DFT results

When LiAsI$_{4}$ in C2/m is calculated with PET-OMAD-S+D3(BJ) (machine-learned potential), the V/N is 29.6 Å³ per atom.
We ran PBE on bcc gold and found that its avg. Fermi velocity v$_{F}$ is 13.98 10⁵ m/s.
When TiTaSiGe in Pmm2 (-1.6% biaxial strain in the (010) plane) is calculated with PET-OMAD-S (machine-learned potential), the V/N is 15.4 Å³ per atom.
We ran PBEsol on PbZrBa$_{2}$O$_{6}$ in P4/mmm ((001) biaxial strain, ε = +2.4%) and found that its unit-cell parameter a is 4.333 angstrom, its unit-cell parameter c is 8.317 angstrom, its calculated density is 7.114 g/cm³, its mean nearest-neighbour (NN) spacing is 2.288 angstrom, its smallest first-neighbour distance of lead is 2.126 angstrom and its longest Pb bond length in the first coordination shell is 2.167 angstrom.
When Bi3SbSe3Te3 in Cm (+3% biaxial strain in the (001) plane) is calculated with MACE-MPA-0 (machine-learned potential), the V/N is 34.0 Å³ per atom.
We ran LDA on Al$_{2}$GaInO$_{6}$ in Cm ((010) biaxial strain, ε = +1.5%) and found that its orientationally averaged effective hole mass (harmonic average) is 2.761 m_e.
We ran PBEsol on PbTiO$_{3}$ (lead titanate) in Pm$\bar{3}$m (at 5 GPa) and found that its Hill-averaged Poisson ratio is 0.285, its v$_{L}$ (polycrystal) is 6.434 km s⁻¹, its transverse elastic wave velocity in the polycrystal is 3.527 km s⁻¹ and its Debye temperature derived from elastic moduli is 515.1 K. In the lab, PbTiO3 (perovskite, P4mm) at ambient pressure shows a Poisson's ratio of 0.2 (ceramic, approximate). In the lab, PbTiO3 (P4mm) at ambient pressure shows a Debye temperature of 337 K (polycrystal, calorimetric, specific heat).
We ran PET-OMAD-S+D3(BJ) (machine-learned potential) on MgCd2ZnSe4 in Amm2 (remark: without LO-TO splitting) and found that its highest optical phonon frequency at Γ is 308 cm-1.
We ran SevenNet-l3i5 (machine-learned potential) on Al$_{2}$LuLaO$_{6}$ in I$\bar{4}$2m (remark: without LO-TO splitting) and found that its highest optical phonon frequency at Γ is 726 cm-1.
When Sc2InYN4 in Cmmm is calculated with PET-OMat-S (machine-learned potential) (remark: without LO-TO splitting), the highest optical phonon frequency at Γ is 599 cm-1.
When NiMnFe$_{2}$ in P2/m is calculated with PBE (remark: not the ground state), the ΔH$_{f}$ is 0.10 eV per atom.
We ran PBE on Al$_{9}$Fe$_{2}$Ho in P6/mmm and found that its V/N is 16.4 Å³ per atom.
When LaSi$_{2}$ (lanthanum disilicide) in P6/mmm is calculated with PBE (remark: doubtful: differences from other cells or methods may come from unequal k-meshes, smearings or other settings), the lowest optical phonon frequency at Γ (imaginary shown as negative) is 84.49 cm-1.
When perite BiPbO$_{2}$Cl ((100) biaxial strain, ε = -1%) is calculated with HSE06@PBE, the calculated minimum vertical band gap is 2.931 eV. In experiments on BiPbO2Cl (Cmcm), the optical gap is 2.45 eV (at an unstated temperature, by diffuse reflectance, on a powder).
When NaCl-type tin antimonide is calculated with PW91, the DOS near E$_{F}$ (about ±0.2 eV) is 0.463 states/eV per atom and the avg. Fermi velocity v$_{F}$ is 13.15 10⁵ m/s.
When AlScBiLaO$_{6}$ in I$\bar{4}$ is calculated with PBEsol, the electron band mass is 0.37 m_e.